Simulation summary

compound; space group; experimental value; functional; remark; E_form [eV atom⁻¹]
SOI2; P2_1/m; -; r²SCAN+D3(BJ); -; -0.48
Ca2BaO3; Immm; -; r2SCAN; -; -2.99
GaSc6YN8; Cmmm; -; BEEF-vdW; doubtful: it includes the strain energy of another functional's geometry; -1.58
Cu3Au3Ti2ZrHf3; Cmm2; -; r²SCAN+rVV10; -; -0.34
NiTaGe; P-6m2; -; RPA@r²SCAN; -; -0.32
CsTlIn2Cl4; P2/m; -; SevenNet-0 (machine-learned potential); -; -1.22
HgCd3Te4; R3m; -; LDA; doubtful: it includes the strain energy of another functional's geometry; -0.16
La4GePTe2; P2/m; -; r²SCAN+D3(BJ)+SOC; -; -1.72
Ba2ZnTeO6; Fm-3m; -; SevenNet-0 (machine-learned potential); -; -2.01
Mo2TaSi6; C222; -; LDA; doubtful: it includes the strain energy of another functional's geometry; -0.54
TiZn2O4; P-3m1; TiZn2O4 (Fd-3m): formation enthalpy = -1650 kJ/mol (298 K, experimental value quoted from Kubaschewski's tables); PBEsol; -; -2.02
NbNi6Sn; P4/mmm; -; HSE06; -; -0.19
ZrTaC2; Pmmn; -; r2SCAN; -; -0.94
BiCa4Te2Cl; I4/mmm; -; r2SCAN; -; -1.78
K3EuBi2S6; C2/m; -; MACE-MPA-0 (machine-learned potential); -; -1.08
Si3Sb4; Fd-3m; -; PET-MAD-S 1.6 (machine-learned potential); -; 0.39
InAuI4; I-4; -; SCAN+rVV10; -; -0.58
Pb3CdSTe3; Amm2; -; PET-OMAD-S (machine-learned potential); -; -0.36
InGa5Te4; Cm; -; LDA; -; -0.18
Li2SrCaBi2; P-3m1; -; PBEsol; -; -0.85
SnNi2Zr2; Cmmm; -; PET-OMat-S (machine-learned potential); -; -0.57
NaKRbFrOBr2; Imm2; -; LDA; -; -1.67
Ca2AuAs; Fm-3m; -; RPA@r²SCAN; -; -1.00
PbZn2SrTeSe3; Pm; -; r²SCAN+rVV10; doubtful: it includes the strain energy of another functional's geometry; -0.98
Tl2RbGd3S6; C2/m; -; SevenNet-l3i5 (machine-learned potential); -; -1.63
AgZr2Si; P4/mmm; -; WC; -; -0.39
WTaSiC3; P3m1; -; LAK; doubtful: it includes the strain energy of another functional's geometry; 0.18
Al2W; Cmcm; -; LDA; doubtful: it includes the strain energy of another functional's geometry; -0.12
HgAg2SiSe3Te; Cm; -; vdW-DF3-opt2; doubtful: it includes the strain energy of another functional's geometry; -0.15
Ga3AlIn2N6; P1; -; HSE06; doubtful: it includes the strain energy of another functional's geometry; -0.46
MgPtP; P-6m2; -; SCAN; -; -0.81
TlHg2CuTe4; Cm; -; LDA; -; -0.08